## IrO2 (space group P42/mnm)
r2SCAN+rVV10 results
volume: 10.5 Å³/atom
experiment: volume = 10.68 Å³/atom (diffraction)

## Zr2NiRu intermetallic (space group Pmc21, No. 26)
PBEsol results
energy of formation: -0.46 eV/atom

## In2Si2P3Br3, two-dimensional crystal
evGW0@PBEsol results
theoretical band gap: 3.11 eV

## zirconium antimonide Zr5Sb4 (space group P63/mcm, No. 193), ε_biax = -1% in the (11-20) plane
PBEsol results
density of states within about 0.4 eV of the Fermi level: 0.585 states/eV per atom
energy relative to the unstrained cell: 2.822 meV/atom
mean in-plane stress, positive in tension: -2.132 GPa

## CoPdNi4 (space group C2/m)
r2SCAN results
net moment: 0.89 μB/atom

## AlGa intermetallic (space group Pm-3m, No. 221)
PBEsol results
density of states within about 0.2 eV of the Fermi level: 0.401 states/eV per atom
mean Fermi velocity: 16.13 10⁵ m/s
energy relative to the Amm2 structure: 21.48 meV/atom

## CdSnGeO5 (space group C2/c, No. 15)
SevenNet-l3i5 (machine-learned potential) results
lowest optical phonon at the zone centre (negative if imaginary): 22.09 cm⁻¹

## FeNi5 intermetallic (space group P4/mmm, No. 123), ε_biax = +1% in the (001) plane
EAM (force field) results
volume: 10.8 Å³/atom

## LaFeCN (space group P4/nmm, No. 129), at 15 GPa
PET-OMat-S (machine-learned potential) results
volume: 11.4 Å³/atom

## Rh4GaGe3 (space group R3)
PBEsol results
volume: 14.1 Å³/atom

## O1-NiO2, starting from the C2/m structure
PET-MAD-S 1.6 (machine-learned potential) results
remark: doubtful: it includes the strain energy of another functional's geometry
energy relative to the P-3m1 structure: 1.27 meV/atom

## CsAsO2 (space group P3121, No. 152)
PBEsol results
volume: 21.2 Å³/atom

## indium copper antimonide InCu2Sb (space group P4/mmm, No. 123)
HSE06 results
remark: doubtful: it includes the strain energy of another functional's geometry
energy of formation: 0.18 eV/atom

## HfMoSi3C5 (space group P3m1, No. 156)
SCAN+rVV10 results
theoretical band gap: 0.00 eV

## CaTiSiGeO7 (space group P1, No. 1)
vdW-DF2 results
theoretical smallest direct gap: 3.161 eV

## NbW4Mo2 intermetallic (space group Cm, No. 8), ε_biax = +3% in the (001) plane
LDA+SOC results
density of states within about 0.2 eV of the Fermi level: 0.458 states/eV per atom

## barium rhodium antimonide BaRh2Sb2 (space group I4/mmm, No. 139)
r2SCAN results
theoretical band gap: 0.00 eV

## Pb2MgSe3 (space group Immm), +3% biaxial strain in the (001) plane, other dimensions held
HSE06 results
theoretical band gap: 1.31 eV

## AgFeRh4Al2 (space group P4/mmm)
PBEsol+DMFT results
largest lasting moment of a d shell in the paramagnet: 2.984 μB
largest instantaneous moment of a d shell: 3.124 μB

## barium magnesium arsenide Ba2MgAs2 (space group Ibam, No. 72)
PBEsol results
energy of formation: -1.03 eV/atom

## vanadium zirconium sulfide V4ZrS10 (space group P-3m1, No. 164)
TASK results
net moment: 0.27 μB/atom

## SrAuSn2 intermetallic (space group Cmcm, No. 63), +1% uniaxial deformation along [100]
PBEsol results
volume: 27.0 Å³/atom

## Sr3SnS (space group Pm-3m)
optB86b-vdW results
bulk modulus: 35 GPa

## C6H6AlIO2 (space group P-1, No. 2), at 2 GPa
rev-vdW-DF2 results
remark: doubtful
mean electron mass: 3.42 m_e

## K2MoO4 (space group Fd-3m), on the lattice of Ag2MoO4
LDA results
theoretical smallest direct gap: 4.892 eV

## SbTaO4 (space group Cmc21, No. 36)
PBEsol results
volume: 13.7 Å³/atom
experiment: SbTaO4 (Pnna): volume = 13.37 Å³/atom (diffraction)

## SnCd4S3Se2 (space group R3m, No. 160)
optB88-vdW results
mean electron mass: 0.18 m_e

## Ru4Cu3Ag2 intermetallic (space group Imm2, No. 44)
r2SCAN results
density of states within about 0.2 eV of the Fermi level: 0.910 states/eV per atom

## Tl6WO12 (space group R-3), on the lattice of La6WO12
PBEsol results
theoretical band gap: 0.00 eV

## Ag2SiS3 (space group P21/c), +3% uniaxial strain along [010]
ωB97X results
theoretical band gap: 7.31 eV

## C18H10Cl2N2O4 (space group P21/c, No. 14)
rVV10 results
lowest optical phonon at the zone centre (negative if imaginary): 26.29 cm⁻¹

## Nb3Ir intermetallic (space group Pm-3n, No. 223), ε_biax = +2.4% in the (111) plane
HSE06 results
density of states within about 0.2 eV of the Fermi level: 0.299 states/eV per atom